Calculated properties

GW (G0W0 from HSE06) run on tetragonal Be1 O1 (I4/m) finished: calculated smallest direct gap = 9.724 eV; vs expt.: Be1 O1 (wurtzite, P63mc): band gap 10.6 eV
vdW-DF2 run on tetragonal Ag2 Ca1 Mg2 (I4/mmm), under biaxial strain of +2% in the (100) plane finished: volume = 24.8 Å³/atom
DFT (r2SCAN) run on rhombohedral Ir1 Lu2 Mg1 O6 (R-3) finished: formation energy = -2.67 eV/atom
r2SCAN+SOC run on V5Ir (Cmmm) finished: formation energy = -0.36 eV/atom